{"formula": "ordered Mg₀.₇₅Cd₀.₂₅O", "sg": "No. 221", "case": "+1% (110) biaxial strain", "xc": "rev-vdW-DF2", "calculated direct gap Eg,dir [eV]": 2.921}
{"formula": "AsBaCaLuO₆", "sg": "No. 129", "xc": "GGA-PBE", "average electron effective mass [m_0]": 0.39}
{"formula": "Mn-Fe compound MnFe₂", "sg": "No. 164", "xc": "GGA-PBE", "atomic volume [A^3/atom]": 10.5}
{"formula": "ordered Sn₀.₂₅Ge₀.₇₅", "sg": "No. 115", "case": "uniaxial [110] strain of +2%", "xc": "GGA-PBEsol", "atomic volume [A^3/atom]": 25.8}
{"formula": "Al₃As₂P", "sg": "No. 156", "xc": "GGA-PBE", "harmonic average of the effective mass of holes over crystal directions [m_0]": 0.272, "Voigt–Reuss–Hill shear modulus [GPa]": 42.11, "Hill-averaged Young's modulus [GPa]": 105.8, "second-order elastic constant C11 [GPa]": 136.0, "second-order elastic constant C12 [GPa]": 44.33}
{"formula": "Sc₂Te₃ (scandium sesquitelluride)", "sg": "No. 166", "lab value": "Sc2Te3 (Fddd): volume = 29.41 Å³/atom (298 K, diffraction)", "xc": "LDA", "atomic volume [A^3/atom]": 27.3}
{"formula": "ZnLu₂S₄ (zinc lutetium sulfide)", "sg": "No. 227", "xc": "PET-OMAD-S (machine-learned potential)", "atomic volume [A^3/atom]": 21.8}
{"formula": "ordered WS₁.₅Se₀.₅", "sg": "No. 164", "case": "ε_biax = +2.4% in the (0001) plane, all other strains zero", "xc": "PBE+D3(BJ)", "frequency of the lowest Γ-point optical mode (negative values denote imaginary frequencies) [cm⁻¹]": 17.02}
{"formula": "ordered Si₃.₅Ge₀.₅C₃", "sg": "No. 160", "case": "pressure: 4 GPa", "xc": "rSCAN", "average DOS within approximately ±0.4 eV of the Fermi level [states/eV per atom]": 0.115}
{"formula": "GaGe₂SbTe₅", "sg": "No. 156", "xc": "rev-vdW-DF2", "cell length a [Å]": 4.195, "lattice constant c [Å]": 16.77, "crystallographic density Dx [g/cm3]": 6.334, "⟨dNN⟩ [Å]": 2.928}
{"formula": "AsGa₄P₂Sb", "sg": "No. 160", "case": "with the lattice vectors of In₄P₂AsSb", "xc": "GFN1-xTB (tight binding)", "second-order elastic constant C44 [GPa]": 21.89, "Poisson's ratio from the Hill-averaged bulk and shear moduli": 0.196, "longitudinal wave speed cL in a polycrystal [km s⁻¹]": 3.756, "transverse sound velocity vt of the polycrystalline aggregate [km s⁻¹]": 2.311, "θD^el [K]": 248.1}
{"formula": "HfO2", "sg": "P42/nmc", "case": "-1% uniaxial strain along [001]", "lab value": "unstrained HfO2 (phase not stated): electronic permittivity = 4 (from refractive index squared)", "xc": "GGA-PBE", "frequency of the lowest Γ-point optical mode (negative values denote imaginary frequencies) [cm⁻¹]": 52.70, "mean electronic dielectric constant ε∞": 5.045}
{"formula": "Ge3Si3N8", "sg": "R3", "case": "-2.4% uniaxial strain along [0001]", "xc": "GGA-PBEsol", "cell length a [Å]": 9.419, "lattice constant c [Å]": 5.618, "crystallographic density Dx [g/cm3]": 4.780, "⟨dNN⟩ [Å]": 1.759, "minimum first-shell distance around Ge [Å]": 1.810, "longest Ge–neighbour distance in the first coordination sphere [Å]": 1.844}
{"formula": "SrZrRu6Si4", "sg": "P6/mmm", "case": "at 4 GPa", "xc": "GGA-PBEsol", "volume change [%]": -1.951}
{"formula": "Ga₃P₂Sb", "sg": "No. 156", "lab value": "Ga3P2Sb (alloy, F-43m): highest zone-centre phonon = 335 cm⁻¹ (film, Raman scattering)", "xc": "PET-OMat-S (machine-learned potential)", "remark": "without LO-TO splitting", "top zone-centre optical mode [cm⁻¹]": 344}
{"formula": "CN₂Nb₆", "sg": "No. 164", "case": "-2% (0001) biaxial strain", "xc": "r²SCAN", "total energy per atom referenced to zero strain [meV atom⁻¹]": 14.48, "average of the two in-plane principal stresses (tension taken as positive) [GPa]": -8.362}
{"formula": "TaVO5", "sg": "Cm", "case": "+4.5% uniaxial strain along [100]", "xc": "GGA-PBE", "remark": "doubtful", "average electron effective mass [m_0]": 3.72}
{"formula": "Ca3Mg", "sg": "Fm-3m", "xc": "LDA", "average DOS within approximately ±0.2 eV of the Fermi level [states/eV per atom]": 1.119, "avg. Fermi velocity vF [10⁵ m/s]": 2.737}
{"formula": "gamma-CuBr", "sg": "F-43m", "case": "-1% biaxial strain in the (111) plane", "lab value": "unstrained CuBr (zincblende, F-43m): band gap = 3.0 eV (direct, approximate)", "xc": "GGA-PBE", "calculated band gap Eg [eV]": 0.43}
{"formula": "La₂O₆S", "sg": "No. 15", "xc": "GGA-PBE", "atomic volume [A^3/atom]": 14.0}
{"formula": "hcp gold", "sg": "No. 194", "case": "[11̄00]–[0001] shear strain: +3.6%", "xc": "GGA-PBE", "remark": "without LO-TO splitting", "top zone-centre optical mode [cm⁻¹]": 131}
{"formula": "Hf₃SnO₈ (hafnium tin oxide)", "sg": "No. 65", "xc": "HSE", "calculated direct gap Eg,dir [eV]": 3.724}
{"formula": "InAlO₃ (indium aluminum oxide)", "sg": "No. 146", "case": "+0.75% (0001) biaxial strain", "xc": "GGA-PBEsol", "total energy per atom referenced to zero strain [meV atom⁻¹]": 1.498, "average of the two in-plane principal stresses (tension taken as positive) [GPa]": 3.250}
{"formula": "ordered Sn₀.₅Ge₀.₅O", "sg": "No. 129", "case": "-0.75% (001) biaxial strain", "xc": "rVV10", "εzz (z normal to the (001) plane) [%]": 0.564}
{"formula": "Sr2ZrTiO6", "sg": "I4/m", "case": "+3% biaxial strain in the (110) plane, other dimensions held", "xc": "GGA-PBEsol", "calculated direct gap Eg,dir [eV]": 2.369}
{"formula": "ZnSiN₂ (zinc silicon nitride)", "sg": "No. 14", "case": "-0.5% (001) biaxial strain", "xc": "SevenNet-l3i5 (machine-learned potential)", "atomic volume [A^3/atom]": 11.1}
{"formula": "Zr-Ti compound ZrTi₅", "sg": "No. 187", "case": "pressure: 20 GPa", "xc": "MACE-MPA-0 (machine-learned potential)", "atomic volume [A^3/atom]": 16.1}
{"formula": "La₂O₉Si₃", "sg": "No. 176", "xc": "HSE06@PBE", "remark": "doubtful", "calculated band gap Eg [eV]": 6.74}
{"formula": "orthorhombic tridymite (SiO2)", "sg": "C2221", "lab value": "SiO2 (amorphous, fused silica): band gap = 8.9 eV", "xc": "GGA-PBEsol", "calculated band gap Eg [eV]": 5.57}
{"formula": "CdHgZnTe₃ (cadmium mercury zinc telluride)", "sg": "No. 44", "xc": "r²SCAN", "cell length a [Å]": 4.519, "b lattice parameter [Å]": 4.528, "lattice constant c [Å]": 19.35, "crystallographic density Dx [g/cm3]": 6.384, "⟨dNN⟩ [Å]": 2.752, "minimum first-shell distance around Te [Å]": 2.678}
{"formula": "Al₃B₅N₆P₂", "sg": "No. 156", "xc": "r2SCAN+rVV10", "harmonic average of the effective mass of holes over crystal directions [m_0]": 0.120}
{"formula": "InTe (indium(II) telluride)", "sg": "No. 194", "lab value": "InTe (I4/mcm): bulk modulus = 28.7 GPa (high-pressure diffraction)", "xc": "GGA-PBE", "incompressibility [GPa]": 40}